| formula | symmetry | system | functional | remark | result | experimental value |
|---|---|---|---|---|---|---|
| SbMnSe5 | P21/m | - | r²SCAN+rVV10 | - | net magnetic moment μ 0.46 Bohr magnetons per atom | - |
| ZnSn3Se4 | R-3m | - | r²SCAN+SOC | doubtful: it includes the strain energy of another functional's geometry | formation energy per atom -0.40 eV atom⁻¹ | - |
| Ge5CdSe4Te2 | Pmm2 | - | LDA | - | density of states within about 0.4 eV of the Fermi energy 0.376 states/eV per atom | - |
| LiBC4N4 | P-43m | - | PET-OMAD-S+D3(BJ) (machine-learned potential) | - | GH 2.09 GPa; isotropic Young's modulus in the Voigt–Reuss–Hill (VRH) scheme 6.13 GPa; c11 32.57 GPa; c12 32.12 GPa; c44 5.93 GPa; ν_VRH 0.468 | - |
| Mg2Cd5Se2Te5 | R3m | - | B1WC | - | calculated E_gap 1.32 eV | - |
| NiCa2N2 | C2/m | - | r²SCAN | - | density of states within about 0.2 eV of the Fermi energy 0.247 states/eV per atom; GH 39.38 GPa; isotropic Young's modulus in the Voigt–Reuss–Hill (VRH) scheme 101.6 GPa; ν_VRH 0.289; longitudinal sound velocity vl (polycrystalline) 6.006 km s⁻¹; transverse wave speed cT in a polycrystalline solid 3.269 km s⁻¹ | - |
| ZrVCN | R3m | +1% [0001] uniaxial strain | r²SCAN | - | density of states within about 0.2 eV of the Fermi energy 0.435 states/eV per atom; mean Fermi velocity ⟨vF⟩ 4.066 10⁵ m/s; E(ε) − E(0) 1.336 meV/atom; longitudinal stress in uniaxial tension (+) or compression (−) 4.229 GPa | - |
| α-CF4 | - | under 8 GPa pressure | MACE-MPA-0+D3(BJ) (machine-learned potential) | - | cell volume per atom 10.6 Å³/atom | CF4 (C2/c) at ambient pressure: volume 13.32 Å³/atom (diffraction) |
| Ti2SiGe | Pmmm | - | r²SCAN | - | length of lattice vector a 3.649 angstrom; lattice parameter b 3.766 angstrom; unit-cell parameter c 4.448 angstrom; calculated density 5.336 g cm⁻³; average distance from each atom to its closest neighbor 2.622 angstrom | - |
| Fe2Pt2CoNi2 | C2/m | - | GGA-PBEsol | - | formation energy per atom -0.10 eV atom⁻¹ | - |
| Hf4CN2 | P1 | ordering with P1 symmetry, 25% of pairs unlike | HISS | - | density of states within about 0.4 eV of the Fermi energy 0.228 states/eV per atom | - |
| TiSn2HfS8 | C2/m | under biaxial strain of +2.4% in the (001) plane | PET-MAD-S 1.6 (machine-learned potential) | - | cell volume per atom 23.5 Å³/atom | - |
| CuZn5 | Cmmm | - | SCAN+rVV10 | - | density of states within about 0.2 eV of the Fermi energy 0.278 states/eV per atom | - |
| Cu2Ni3Co | P-3m1 | - | GGA-PBEsol | - | net magnetic moment μ 0.55 Bohr magnetons per atom | - |
| Ti2CN | P-3m1 | ordering with P-3m1 symmetry, 100% of pairs unlike | WC | doubtful: it includes the strain energy of another functional's geometry | configurational energy relative to the ordered P-3m1 structure containing 33% unlike pairs 13.70 meV/atom | - |
| MnScNa2O4 | P2/m | - | MACE-MPA-0 (machine-learned potential) | - | cell volume per atom 11.6 Å³/atom | - |
| Sn2CuAg2Pt | Immm | - | GGA-PBEsol | - | calculated density 10.78 g cm⁻³; average distance from each atom to its closest neighbor 2.719 angstrom; length of lattice vector a 3.908 angstrom; lattice parameter b 4.291 angstrom; unit-cell parameter c 13.08 angstrom; average distance from the Pt site to its 12 nearest neighbors 2.827 angstrom | - |
| GaZn2LiO4 | I-42m | - | MACE-MPA-0 (machine-learned potential) | without LO-TO splitting | ω_max(Γ) 598 cm^-1 | - |
| C6H6Br2As2O | P-1 | - | r²SCAN+D3(BJ) | - | calculated smallest valence-to-conduction band gap at the same k-point 0.701 eV | - |
| Ga4Al2As3Bi3 | P3m1 | - | WC | - | calculated E_gap 0.00 eV | - |
| GaAgTe2 | I-42d | - | GGA-PBEsol | - | calculated smallest valence-to-conduction band gap at the same k-point 0.280 eV | band gap 1.32 eV (chalcopyrite, direct) |
| PtTi | R-3m | - | MEAM (force field) | - | energy per atom referenced to the Pmma structure 233.8 meV/atom | - |
| Rh2SrSe6 | P-31m | - | HSE | - | density of states within about 0.2 eV of the Fermi energy 0.304 states/eV per atom | - |
| ZrMoNi2Si4 | P4mm | - | LDA | - | calculated E_gap 0.00 eV | - |
| MnS | P4_2/mnm | under 5 GPa pressure | GGA-PBEsol | - | relative change in volume ΔV/V0 -8.835 % | - |
| Al5PtAgRh | P3m1 | - | WC | - | density of states within about 0.2 eV of the Fermi energy 0.210 states/eV per atom | - |
| Al2In2PAs3 | Cmm2 | under biaxial strain of -3% in the (001) plane | r²SCAN | - | cell volume per atom 24.0 Å³/atom | - |
| TaMoCN | P63mc | P3m1 order with 25% unlike pairs | r²SCAN | - | calculated density 11.71 g cm⁻³; average distance from each atom to its closest neighbor 2.203 angstrom | - |
| Al7P4Sb3 | R3 | under biaxial strain of -1% in the (11-20) plane | r²SCAN | - | cell volume per atom 23.6 Å³/atom | - |
| Sn2CdPb2S5 | R-3m | - | HSE | - | calculated E_gap 0.64 eV | - |
| rhombohedral S | R-3 | at 4 GPa | rev-vdW-DF2 | - | calculated E_gap 1.53 eV | S (Fddd) at ambient pressure: band gap 2.6 eV (300 K) |
| FeLa2Ba | R-3m | - | GGA-PBEsol | - | calculated density 5.756 g cm⁻³; average distance from each atom to its closest neighbor 3.042 angstrom; length of lattice vector a 4.014 angstrom; unit-cell parameter c 29.20 angstrom; average distance from the Fe site to its 6 nearest neighbors 2.718 angstrom | - |